r2SCAN+rVV10 predicts that C16H15N3O (No. 4) has a volume of 9.0 Å³ per atom. r2SCAN+rVV10 predicts that TlInPaBr6 (No. 163) has a volume of 38.6 Å³ per atom. r2SCAN+U gives NiSO4 (No. 62) a volume of 11.0 Å³ per atom. Measurements on NiSO4 (Cmcm) find a volume of 10.68 Å³/atom (diffraction). r2SCAN+U predicts that CsNa2PuCl6 (R3) has a volume of 30.3 Å³ per atom. r2SCAN+rVV10 predicts that C14H8S4 (No. 9) has a volume of 11.8 Å³ per atom. Measurements on C14H8S4 (Cc) find a volume of 12.58 Å³/atom (300 K, diffraction). r²SCAN gives Cu3Se2Cl (No. 9) a volume of 20.2 Å³ per atom. r²SCAN gives MgPt12B4 (No. 204) a volume of 14.1 Å³ per atom. r²SCAN predicts that MgAg2Zn6 (No. 71) has a volume of 15.9 Å³ per atom. r2SCAN+U gives K2Co2PaO6 (No. 1) a volume of 16.6 Å³ per atom. r²SCAN predicts that NiPtSb4 (P2/m) has a volume of 22.5 Å³ per atom. r2SCAN+U gives Cu7Mn11O24 (No. 1) a volume of 10.4 Å³ per atom. r²SCAN gives CePd2Al (No. 62) a volume of 19.5 Å³ per atom. r2SCAN+rVV10 predicts that Mg5Al2Sb6 (No. 55) has a volume of 25.6 Å³ per atom. r²SCAN gives Zr2CuAg (No. 51) a volume of 18.8 Å³ per atom. r2SCAN+rVV10 gives C3H14F2N2O13S2U2 (No. 4) a volume of 10.2 Å³ per atom. Experimentally, it has a volume of 10.41 Å³/atom (150 K, diffraction). r2SCAN+rVV10 predicts that KGeICl2 (No. 11) has a volume of 31.2 Å³ per atom.